{"formula": "ZnSc₂SnO₆", "sg": "R3", "xc": "DD-RSH-CAM", "calculated band gap [eV]": 5.89}
{"formula": "CsGaTe₂", "sg": "Ama2", "case": "shear strain of +1.5% between the [100] and [001] directions", "xc": "DFT (LDA)", "calculated band gap [eV]": 1.40}
{"formula": "C₁₀H₈Br₂Cl₂N₂Pd", "sg": "P1̄", "case": "under an applied pressure of 0.5 GPa", "xc": "sX-LDA", "calculated band gap [eV]": 3.72}
{"formula": "Ca₄MgCdP₂As₂", "sg": "Cm", "case": "+1% (001) biaxial strain", "xc": "r²SCANh", "calculated band gap [eV]": 2.14}
{"formula": "K₂Ga₃", "sg": "I4/mmm", "xc": "DFT-HSE06", "calculated band gap [eV]": 0.72}
{"formula": "BaSrCdLaTe₄", "sg": "Imma", "case": "ordered, space group Imma, 50% unlike pairs", "xc": "SG4", "calculated band gap [eV]": 0.00}
{"formula": "triclinic CuWO4", "sg": "P-1", "xc": "vdW-DF3-opt2", "calculated band gap [eV]": 0.00, "expt.": "band gap = 2.3 eV"}
{"formula": "GeAs4S7", "sg": "P-3m1", "xc": "DFT-HSE06", "calculated band gap [eV]": 0.88}
{"formula": "MgHfPd₂", "sg": "Cmmm", "xc": "DFT-r2SCAN", "calculated band gap [eV]": 0.00}
{"formula": "CrMoN2", "sg": "P4/mmm", "case": "at 3 GPa", "xc": "DFT (LDA)", "calculated band gap [eV]": 0.00}
{"formula": "α-CTa2", "sg": "P-3m1", "case": "at 7.5 GPa", "xc": "rev-vdW-DF2", "calculated band gap [eV]": 0.00, "expt.": "CTa2 (P-3m1) at ambient pressure: band gap = 0 eV (a metal, no gap)"}
{"formula": "Cs3RbNa2BiAs", "sg": "P3m1", "xc": "DFT-HSE06", "calculated band gap [eV]": 0.55}
{"formula": "manganese aluminium boride MAB phase", "case": "-2.4% (100) biaxial strain", "xc": "DFT-HSE06", "calculated band gap [eV]": 0.00, "expt.": "unstrained Mn2AlB2 (Cmmm): band gap = 0 eV (metallic, no gap)"}
{"formula": "As₄Te₅", "sg": "P2₁/m", "case": "under an applied pressure of 1.5 GPa", "xc": "HSE06+D3", "calculated band gap [eV]": 1.03}
{"formula": "NbCo2", "sg": "P63/mmc", "case": "-1% uniaxial strain along [0001]", "xc": "DFT-PBEsol", "calculated band gap [eV]": 0.00, "expt.": "unstrained NbCo2 (MgCu2 type, Fd-3m): band gap = 0 eV (a metal, no gap)"}
{"formula": "lanthanum zirconium oxide", "sg": "Fd3̄m", "xc": "RS-DDH", "calculated band gap [eV]": 6.20}